Compound & Symmetry & Case & Functional & Remark & Result & experiment \\
\hline
BiInS$_{3}$ & Pnma & - & WC & - & theoretical maximum gap around the Fermi energy 1.460 eV; theoretical occupied-unoccupied gap 1.460 eV & BiInS3 (Pnma): band gap = 1.3 eV (film, 500 nm, optical absorption) \\
Na$_{2}$YScSe$_{4}$ & P2/m & neutral Y-on-Na antisite defect (Y$_{Na}$) (site 1 of 2), 32-atom simulation cell & LDA & - & theoretical maximum gap around the Fermi energy 1.310 eV; theoretical occupied-unoccupied gap 0.000 eV & - \\
NaLa$_{2}$FeO$_{6}$ & R-3 & substitutional Sr impurity at the La site (Sr$_{La}$), 1/6 substitution & HSE06 & - & theoretical maximum gap around the Fermi energy 2.315 eV; theoretical occupied-unoccupied gap 0.228 eV; total magnetic moment per cell 10 Bohr magnetons; largest local magnetic moment (spin contribution) 2.768 Bohr magnetons & - \\
1T-HfSe$_{2}$ & P-3m1 & substitutional Mn impurity at the Hf site (Mn$_{Hf}$), 1/9 substitution & HSE06 & doubtful: the run may have ended in a false, metastable or unconverged electronic or spin state & theoretical maximum gap around the Fermi energy 0.667 eV; theoretical occupied-unoccupied gap 0.667 eV; total magnetic moment per cell 1 Bohr magnetons; largest local magnetic moment (spin contribution) 1.456 Bohr magnetons & undoped HfSe2 (P-3m1): band gap = 1.24 eV (300 K, transmittance and thermoreflectance) \\
ilmenite-type CaSnO$_{3}$ & - & substitutional Ir impurity at the Sn site (Ir$_{Sn}$), 1/8 substitution & r2SCAN+D3(BJ) & doubtful: the run may have ended in a false, metastable or unconverged electronic or spin state & theoretical maximum gap around the Fermi energy 1.746 eV; theoretical occupied-unoccupied gap 0.000 eV & undoped CaSnO3 (R-3): band gap = 4.4 eV (powder, optical absorption) \\
Mg2C3 & Pnnm & Bi substituting for Mg, 1 in 16 & HSE06 & - & theoretical maximum gap around the Fermi energy 1.242 eV; theoretical occupied-unoccupied gap 0.000 eV & - \\
Ba$_{3}$In$_{2}$P$_{4}$ & C2/c & substitutional As impurity at the P site (As$_{P}$) (site 1 of 2), 1/16 substitution & PBEsol & - & theoretical maximum gap around the Fermi energy 1.109 eV; theoretical occupied-unoccupied gap 1.109 eV & - \\
In2GaBP4 & Pm & neutral Ga-on-In antisite (site 1 of 2), 32-atom cell & r2SCAN & - & theoretical maximum gap around the Fermi energy 0.548 eV; theoretical occupied-unoccupied gap 0.548 eV & - \\
Y$_{2}$CdSe$_{4}$ & I4$_{1}$/amd & - & r2SCAN & - & theoretical maximum gap around the Fermi energy 1.058 eV; theoretical occupied-unoccupied gap 1.058 eV & - \\
Cd$_{2}$AlBiO$_{6}$ & R3 & - & HSE06 & doubtful & theoretical maximum gap around the Fermi energy 2.167 eV & - \\
InAlPSb & Pmm2 & - & mTASK & - & theoretical maximum gap around the Fermi energy 1.216 eV; theoretical occupied-unoccupied gap 1.216 eV & - \\
ScAgSe2 & P-3m1 & Zn substituting for Ag, 1 in 9 & HSE06 & - & theoretical maximum gap around the Fermi energy 1.077 eV; theoretical occupied-unoccupied gap 0.000 eV & - \\
hexagonal InGaO$_{3}$ & P6$_{3}$/mmc & substitutional Na impurity at the In site (Na$_{In}$), 1/6 substitution & r2SCAN & - & theoretical maximum gap around the Fermi energy 2.258 eV; theoretical occupied-unoccupied gap 0.000 eV & undoped InGaO3 (β-Ga2O3 type, C2/m): band gap = 3.3 eV (approximate) \\
Sn$_{4}$S$_{4}$Se$_{3}$Te & Cm & substitutional Ga impurity at the Sn site (Ga$_{Sn}$) (site 3 of 3), 1/8 substitution & HSE06 & - & theoretical maximum gap around the Fermi energy 0.329 eV; theoretical occupied-unoccupied gap 0.000 eV & - \\
cubic BaSnO$_{3}$ & Pm-3m & - & optB86b-vdW+U & - & theoretical maximum gap around the Fermi energy 0.714 eV; theoretical occupied-unoccupied gap 0.714 eV & band gap = 2.95 eV (cubic perovskite, single crystal, optical transmission) \\
Fischer's salt (K$_{3}$CoN$_{6}$O$_{12}$) & - & neutral O-site vacancy (V$_{O}$), 44-atom simulation cell & r2SCAN+rVV10 & - & theoretical maximum gap around the Fermi energy 1.377 eV; theoretical occupied-unoccupied gap 1.377 eV & - \\
chalcopyrite MgSiAs$_{2}$ & I-42d & substitutional In impurity at the Si site (In$_{Si}$), 1/16 substitution & PBEsol & - & theoretical maximum gap around the Fermi energy 1.032 eV; theoretical occupied-unoccupied gap 0.000 eV & undoped MgSiAs2 (I-42d): band gap = 1.83 eV \\
Fe2P2O7 & C2/m & Si substituting for P, 1 in 6 & HSE06 & doubtful: the cells may differ in a second way, such as a distortion that only some of them made, so their differences needn't come from the stated change & theoretical maximum gap around the Fermi energy 2.261 eV; theoretical occupied-unoccupied gap 0.159 eV & - \\
In$_{2}$Al$_{4}$AsSb$_{5}$ & P1 & - & PBEsol+D3(BJ) & - & theoretical maximum gap around the Fermi energy 0.469 eV; theoretical occupied-unoccupied gap 0.469 eV & - \\
TlTaF6 & R-3 & Zn substituting for Tl, 1 in 4 & RS-DDH & doubtful & theoretical maximum gap around the Fermi energy 4.197 eV & - \\
Na$_{2}$HSI & P-1 & substitutional Bi impurity at the S site (Bi$_{S}$), 1/6 substitution & DD-RSH-CAM & doubtful: the run may have ended in a false, metastable or unconverged electronic or spin state & theoretical maximum gap around the Fermi energy 1.279 eV; theoretical occupied-unoccupied gap 0.000 eV; total magnetic moment per cell 0.500 Bohr magnetons; largest local magnetic moment (spin contribution) 0.222 Bohr magnetons & - \\
trirutile MgTa$_{2}$O$_{6}$ & - & substitutional Br impurity at the O site (Br$_{O}$) (site 2 of 2), 1/24 substitution & HSE06 & - & theoretical maximum gap around the Fermi energy 4.121 eV; theoretical occupied-unoccupied gap 0.000 eV & undoped MgTa2O6 (P42/mnm): band gap = 4.28 eV (absorption edge in optical transmission) \\
MgCd$_{5}$S$_{2}$Se$_{4}$ & R3 & - & PBE0 & - & theoretical maximum gap around the Fermi energy 2.680 eV; theoretical occupied-unoccupied gap 2.680 eV & - \\
CaH$_{2}$PbO$_{2}$Br$_{2}$ & Cm & - & r2SCAN+rVV10 & - & theoretical maximum gap around the Fermi energy 3.642 eV; theoretical occupied-unoccupied gap 3.642 eV & - \\
BaLa2ZnO5 & I4/mcm & - & HSE06 & - & theoretical maximum gap around the Fermi energy 4.666 eV; theoretical occupied-unoccupied gap 4.666 eV & optical gap = 4.7 eV (roughly, from a Tauc plot for an indirect gap, at an unstated temperature, by diffuse reflectance, on a powder) \\
Cs$_{2}$MoCl$_{4}$I$_{2}$ & I4/mmm & - & LC-ωPBE & doubtful & theoretical maximum gap around the Fermi energy 6.777 eV & - \\
Tl$_{2}$Cr$_{2}$PbO$_{8}$ & R-3m & - & PBEsol & - & theoretical maximum gap around the Fermi energy 1.922 eV; theoretical occupied-unoccupied gap 1.922 eV & - \\
SrAlNbO5 & C2/c & Ta substituting for Nb, 1 in 4 & HSE06 & - & theoretical maximum gap around the Fermi energy 4.852 eV; theoretical occupied-unoccupied gap 4.852 eV & - \\
wurtzite InAs & - & substitutional Ru impurity at the In site (Ru$_{In}$), 5.56% Ru doping & HSE06 & - & theoretical maximum gap around the Fermi energy 0.742 eV; theoretical occupied-unoccupied gap 0.000 eV & InAs (wurtzite, P63mc): band gap = 0.48 eV (nanostructure, 10 K, polarized photocurrent spectroscopy) \\
Cd2SSe & P3m1 & neutral Se vacancy (site 1 of 2), 32-atom cell & PBEsol & - & theoretical maximum gap around the Fermi energy 1.019 eV; theoretical occupied-unoccupied gap 1.019 eV & - \\
GaAl$_{3}$As$_{2}$Sb$_{2}$ & P-4m2 & neutral native Ga interstitial (Ga$_{i}$), 32-atom simulation cell & LDA & - & theoretical maximum gap around the Fermi energy 0.648 eV; theoretical occupied-unoccupied gap 0.000 eV & - \\
Sb$_{2}$S$_{3}$ & - & neutral S-on-Sb antisite defect (S$_{Sb}$) (site 2 of 2) in a sheet, 30-atom simulation cell & LDA & - & theoretical maximum gap around the Fermi energy 0.409 eV; theoretical occupied-unoccupied gap 0.000 eV & - \\